Computed values

monoclinic NO2, pressure: 6 GPa / r2SCAN+D3(BJ) (remark: doubtful) / lattice parameter b: 4.243 Å / nearest-neighbor distance averaged over all atoms: 1.182 Å / shortest N–neighbor distance in the first coordination shell: 1.181 Å / longest N bond length in the first coordination shell: 1.183 Å / ΔV/V: -20.78 % [lab value: NO2 (P21/c): a = 5.917, b = 4.758 Å (diffraction, on the paper's own axes)]
V2ZnO6 [#5], under biaxial strain of +0.75% in the (100) plane / GGA-PBEsol / lattice parameter b: 3.633 Å / lattice parameter c: 6.786 Å / calculated density: 3.586 g/cc / nearest-neighbor distance averaged over all atoms: 1.736 Å / shortest O–neighbor distance in the first coordination shell: 1.652 Å / longest O bond length in the first coordination shell: 1.976 Å
KCsH2S2 [#6], under biaxial strain of +1% in the (100) plane / r²SCAN / lattice parameter b: 5.395 Å / lattice parameter c: 7.078 Å / calculated density: 2.357 g/cc / nearest-neighbor distance averaged over all atoms: 1.922 Å / shortest S–neighbor distance in the first coordination shell: 1.344 Å / longest S bond length in the first coordination shell: 1.345 Å
MoHgO4 [#15] / r²SCAN / lattice parameter b: 6.136 Å / lattice parameter c: 5.139 Å / calculated density: 7.241 g/cc / nearest-neighbor distance averaged over all atoms: 1.845 Å / lattice angle β of the conventional cell: 111.6 ° [lab value: a = 11.282, b = 6.055, c = 5.154 Å (structure determination, on the paper's own axes)]